vysotskite (palladium sulfide), Ni replacing Pd (Ni$_{\mathrm{Pd}}$) (site 3 of 3), substituted fraction x = 1/16
functional: r2SCAN+rVV10
energy of substitution: 0.22 eV

tetragonal Ba-Mg-Ag-In compound BaMgAg$_{2}$In (space group I$\bar{4}$m2, tetragonal), (100) surface plane, slab thickness = 4.5 Å
functional: hybrid DFT (HSE06)
workfunction: 2.81 eV

tetragonal MgCdSSe (space group P4/mmm, tetragonal), (110) surface plane, slab thickness = 10.9 Å
functional: r2SCAN+SOC
theoretical lowest direct bandgap: 1.309 eV

monoclinic Cu$_{4}$MoSO$_{10}$ (space group Cm, monoclinic)
functional: DFT (PBEsol)
average volume per atom: 12.6 A^3/atom

monoclinic CsLi$_{2}$H$_{3}$O$_{3}$ (space group P2$_{1}$/m, monoclinic), S replacing O (S$_{\mathrm{O}}$) (site 2 of 3), substituted fraction x = 1/12
functional: DFT (LDA)
remark: doubtful: it includes the strain energy of another functional's geometry
energy of substitution: 2.54 eV

hexagonal tantalum ditelluride (TaTe$_{2}$) (space group P$\bar{6}$m2, hexagonal), freestanding sheet, layer count 2
functional: r2SCAN+D3(BJ)
workfunction: 5.07 eV

SeO2 (space group P212121), N substituting for O (1-fold site), 1 in 16
functional: HISS
theoretical largest gap near E$_{F}$: 3.187 eV
theoretical gap between the highest occupied and lowest unoccupied levels: 3.187 eV
total spin magnetic moment of the cell: 1 μ_B
maximum atom-resolved spin moment: 0.704 μ_B

cubic Mg$_{3}$HgSe$_{4}$ (magnesium mercury selenide) (space group P$\bar{4}$3m, cubic), Ga replacing Hg (Ga$_{\mathrm{Hg}}$), substituted fraction x = 1/4
functional: r2SCAN+D4
theoretical largest gap near E$_{F}$: 1.768 eV
theoretical gap between the highest occupied and lowest unoccupied levels: 0.000 eV

orthorhombic GaAlNP (space group Pmc2$_{1}$, orthorhombic), (110) surface plane, slab thickness = 12.1 Å
functional: hybrid DFT (HSE06)
EA: 3.72 eV

FeGa2Al6 (space group P-62m), (10-10) surface, 12.1 Å film
functional: MS-B86bl
workfunction: 4.09 eV

rhombohedral RbScS$_{2}$ (rubidium scandium sulfide) (space group R3m, rhombohedral)
functional: DFT (PBEsol)
average volume per atom: 23.6 A^3/atom
experimental value: RbScS2 (R-3m): volume 23.98 Å³/atom (293 K, diffraction)

monoclinic Ge$_{2}$SbTe$_{4}$ (space group C2/m, monoclinic)
functional: PET-OMat-S (machine-learned potential)
formation enthalpy: -0.05 eV per atom

orthorhombic Ga$_{2}$AlAsSb$_{2}$ (space group C222, orthorhombic)
functional: DFT (r2SCAN)
a-axis lattice constant: 5.993 Å
cell length b: 17.92 Å
unit-cell parameter c: 5.997 Å

LN-type zinc metatitanate, Ir replacing Zn (Ir$_{\mathrm{Zn}}$), substituted fraction x = 1/8
functional: DFT (r2SCAN)
total spin magnetic moment of the cell: 1 μ_B
maximum atom-resolved spin moment: 0.122 μ_B

tetragonal Zn$_{3}$S$_{2}$Se (space group P$\bar{4}$m2, tetragonal), Te replacing Se (Te$_{\mathrm{Se}}$), substituted fraction x = 1/8
functional: SG4
theoretical largest gap near E$_{F}$: 1.409 eV
theoretical gap between the highest occupied and lowest unoccupied levels: 1.409 eV

Ti2AgAl3 (space group P3m1), neutral Ti-on-Ag antisite, 24-atom cell, from the pure elements
functional: DFT (PBEsol)
ΔE$_{f}$: -0.05 eV